{"compound": "Rb2Mn3O4", "space_group": "P-1", "method": "MS1", "remark": "not the ground state", "maximum site-projected spin moment [Bohr magnetons]": 4.457}
{"compound": "Ba3Se2Po", "space_group": "P-3m1", "system": "neutral hydrogen in an interstitial position, 24-atom simulation cell", "method": "HSE06", "remark": "doubtful: differences from other cells or methods may come from unequal k-meshes, smearings or other settings", "maximum site-projected spin moment [Bohr magnetons]": 0.108}
{"compound": "FeTeO3F (001)", "space_group": "P21/c", "system": "18.5 Å slab", "method": "HSE12s", "remark": "not the ground state", "maximum site-projected spin moment [Bohr magnetons]": 4.279}
{"compound": "K2MnCl4Br2 (101)", "space_group": "I4/mmm", "system": "22.6 Å slab", "method": "GGA-PBEsol", "maximum site-projected spin moment [Bohr magnetons]": 2.825}
{"compound": "MnAlSi", "space_group": "I4mm", "system": "(110) surface, 6.4 Å film", "method": "optPBE-vdW", "maximum site-projected spin moment [Bohr magnetons]": 1.915}
{"compound": "MnRhCl6", "space_group": "C2", "system": "sheet, 2 layers", "method": "rev-vdW-DF2", "maximum site-projected spin moment [Bohr magnetons]": 3.650}
{"compound": "RbTl2Tb3S6", "space_group": "C2/m", "method": "GGA-PBEsol", "maximum site-projected spin moment [Bohr magnetons]": 5.857}
{"compound": "Ba2Lu2O5", "space_group": "Ima2", "system": "neutral lithium in an interstitial position, 36-atom simulation cell", "method": "r²SCAN", "maximum site-projected spin moment [Bohr magnetons]": 0.024}
{"compound": "K2TiFeO6", "space_group": "P4mm", "system": "lead at the titanium position, 1 out of 4", "method": "r²SCAN", "maximum site-projected spin moment [Bohr magnetons]": 2.138}
{"compound": "NpSeO5", "space_group": "P21/m", "system": "sheet, 2 layers", "method": "rVV10", "remark": "doubtful: the run may have ended in a false, metastable or unconverged electronic or spin state", "maximum site-projected spin moment [Bohr magnetons]": 0.779}
{"compound": "K2VBr6 (001)", "space_group": "C2/m", "system": "11.8 Å slab", "method": "TASK", "maximum site-projected spin moment [Bohr magnetons]": 1.280}
{"compound": "RbMoPO5Cl (100)", "space_group": "P4/nmm", "system": "6.5 Å slab", "method": "GGA-PBEsol", "maximum site-projected spin moment [Bohr magnetons]": 0.371}
{"compound": "BaMnAs2O8", "space_group": "C2/m", "method": "GGA-PBEsol", "remark": "not the ground state", "maximum site-projected spin moment [Bohr magnetons]": 2.462}
{"compound": "Ba2PoMnO6 (110)", "space_group": "Fm-3m", "system": "8.7 Å slab", "method": "HSE12", "remark": "not the ground state", "maximum site-projected spin moment [Bohr magnetons]": 3.555}
{"compound": "MoGaO3 (010)", "space_group": "C2/c", "system": "9.1 Å slab", "method": "r²SCAN", "remark": "not the ground state", "maximum site-projected spin moment [Bohr magnetons]": 1.849}
{"compound": "LiOsF6", "space_group": "R-3", "method": "r²SCAN", "maximum site-projected spin moment [Bohr magnetons]": 1.675}
{"compound": "SmN", "space_group": "Fm-3m", "method": "r²SCAN+SOC", "maximum site-projected spin moment [Bohr magnetons]": 4.966, "maximum absolute site-resolved orbital moment m_orb [Bohr magnetons]": 0.824, "measured": "ordered moment 0.035 μB (for Sm)"}
{"compound": "Al3As2Sb", "space_group": "Pm", "system": "neutral missing arsenic atom (site 1 of 4), 48-atom simulation cell", "method": "DD-RSH-CAM", "maximum site-projected spin moment [Bohr magnetons]": 0.090}
{"compound": "Ga3Al5N7P", "space_group": "P3m1", "system": "silicon at the aluminum position (site 2 of 5), 1 out of 15", "method": "r²SCAN", "maximum site-projected spin moment [Bohr magnetons]": 0.045}
{"compound": "K2CoV2O7", "space_group": "P-421m", "method": "LDA", "maximum site-projected spin moment [Bohr magnetons]": 2.557}
{"compound": "MnCO3 (010)", "space_group": "P2/c", "system": "14.3 Å slab", "method": "r²SCAN+rVV10", "remark": "not the ground state", "maximum site-projected spin moment [Bohr magnetons]": 4.418}
{"compound": "CuS2C2O6F6", "space_group": "P-1", "system": "sheet, 2L", "method": "LDA", "maximum site-projected spin moment [Bohr magnetons]": 0.000}
{"compound": "La2NiPtO6", "space_group": "C2/m", "system": "chromium at the nickel position, 1 out of 4", "method": "GGA-PBEsol", "remark": "not the ground state; doubtful: two programs disagree under PBEsol", "maximum site-projected spin moment [Bohr magnetons]": 2.313}
{"compound": "Zr6PdSe2", "system": "(10-10) film, slab thickness of about 13 Å, indexed in the ordered cell, Zr atoms nearest the surface replaced with Ti", "method": "HISS", "maximum site-projected spin moment [Bohr magnetons]": 1.538}
{"compound": "AcCuF6 (11-20)", "space_group": "R-3m", "system": "3.6 Å slab", "method": "vdW-DF2", "maximum site-projected spin moment [Bohr magnetons]": 1.082}
{"compound": "In3PAsSb", "space_group": "P-4m2", "system": "neutral indium antisite on the arsenic site, 24-atom simulation cell", "method": "Hartree-Fock", "maximum site-projected spin moment [Bohr magnetons]": 0.000}
{"compound": "La2ZnCrO6", "space_group": "R-3", "method": "r²SCAN", "maximum site-projected spin moment [Bohr magnetons]": 1.829}
{"compound": "CdIn11Al12N24", "space_group": "Amm2", "method": "MS1", "maximum site-projected spin moment [Bohr magnetons]": 0.231}
{"compound": "MgMnIn4Se8", "space_group": "R3m", "method": "HSE06", "remark": "not the ground state", "maximum site-projected spin moment [Bohr magnetons]": 4.585}
{"compound": "VSnS4", "space_group": "Imma", "system": "(110) surface, 4.9 Å film", "method": "HSE06", "maximum site-projected spin moment [Bohr magnetons]": 0.969}
{"compound": "Fe3O4", "space_group": "I41/amd", "system": "As substituting for O, 1 in 16", "method": "HISS", "maximum site-projected spin moment [Bohr magnetons]": 4.225}
{"compound": "Ca2MnBiO6", "space_group": "C2/m", "system": "(010) surface, 11.1 Å film", "method": "HSE06", "remark": "not the ground state", "maximum site-projected spin moment [Bohr magnetons]": 2.937}